PET-OMat-S (machine-learned potential) predicts that trigonal GeSi5 (No. 156) (+2.25% biaxial strain in the (0001) plane, other dimensions held) (remark: without LO-TO splitting) has an ω_max(Γ) of 479 cm^-1.
PET-OMAD-S (machine-learned potential) predicts that rhombohedral Hg2Ge2N3Cl3 (No. 146) (remark: without LO-TO splitting) has an ω_max(Γ) of 721 cm^-1.
In the lab, CsGeBr3 (R3m) shows a highest zone-centre phonon of 160 cm⁻¹ (powder, unpolarised Raman). CHGNet 0.3.0 (machine-learned potential) gives cubic perovskite CsGeBr3 (remark: without LO-TO splitting) an ω_max(Γ) of 68 cm^-1.
In the lab, Al2O3 (corundum, R-3c) shows a highest zone-centre phonon of 751 cm⁻¹ (ceramic, Raman backscattering). DFT (PBEsol) predicts that trigonal Al2O3 (No. 152) (remark: without LO-TO splitting) has an ω_max(Γ) of 960 cm^-1.
Stillinger-Weber (force field) predicts that trigonal ordered ZnS0.5Se0.5 (No. 156) (remark: without LO-TO splitting) has an ω_max(Γ) of 446 cm^-1.
MACE-MPA-0 (machine-learned potential) predicts that monoclinic Ag7InO4 (No. 12) (remark: without LO-TO splitting) has an ω_max(Γ) of 497 cm^-1.
Experimentally, unstrained BN (hexagonal, AA' stacking, P63/mmc) has a highest zone-centre phonon of 1367 cm⁻¹ (infrared spectroscopy). DFT (PBEsol) gives w-BN (P63mc) (+0.8% biaxial strain in the (10-10) plane) (remark: without LO-TO splitting) an ω_max(Γ) of 1106 cm^-1.
PBEsol+U predicts that a two-dimensional crystal of MnCl2 (remark: without LO-TO splitting) has an ω_max(Γ) of 291 cm^-1.
DFT (r2SCAN) predicts that cubic Ag2S (No. 224) (remark: without LO-TO splitting) has an ω_max(Γ) of 367 cm^-1.
DFT (PBE) gives trigonal ordered Mg0.5Zn0.5O (No. 156) (+1.6% uniaxial strain along [0001], other dimensions held) (remark: without LO-TO splitting) an ω_max(Γ) of 507 cm^-1.
DFT (PBEsol) predicts that a two-dimensional crystal of MoSe2 (+0.5% uniaxial strain in its plane, at right angles to a shortest lattice vector) (remark: without LO-TO splitting) has an ω_max(Γ) of 355 cm^-1.
DFT (PBEsol) predicts that rhombohedral ordered Mg0.5Cd0.5SnO3 (No. 146) (remark: without LO-TO splitting) has an ω_max(Γ) of 610 cm^-1.